Calculated properties

Task: estimate the DFT (PBEsol) result for RhPb2 (Fm-3m) (remark: doubtful).
Answer: density of states within about 0.4 eV of the Fermi level 0.547 states/eV per atom

Task: estimate the SCAN result for Co2GaAl (Fm-3m).
Answer: calculated band gap 0.00 eV

Task: estimate the BEEF-vdW result for Ga2CuAgSe2Te2 (C2).
Answer: formation energy -0.35 eV per atom

Experimentally, Sn (I41/amd) has a volume of 27.05 Å³/atom (diffraction).
Q: What does GFN1-xTB (tight binding) give for hexagonal diamond Sn (P63/mmc)?
A: The volume is 34.5 Å³ per atom.

Q: What does DFT (PBEsol) give for ZrTi3Si4 (zirconium titanium silicide) (Pm)?
A: The elastic Debye temperature is 615.2 K.

Q: What does r2SCAN meta-GGA give for intermetallic HfZr2Pt3In3 (Amm2)?
A: The density is 12.24 g/cm³, the mean distance to the nearest neighbour is 2.785 Å, the lattice constant a is 3.649 Å, the lattice constant b is 12.86 Å, the lattice constant c is 7.464 Å and the mean distance from the In site to its 4 nearest neighbours is 2.730 Å.

Q: What does DD-PBE0 give for CaB2HfO6 (R-3c)?
A: The calculated smallest direct gap is 8.472 eV.

Task: estimate the r2SCAN meta-GGA result for Al6C3TeS2 (C2).
Answer: mean distance from S to its 4 nearest neighbours 2.391 Å and mean distance from Te to its 4 nearest neighbours 2.562 Å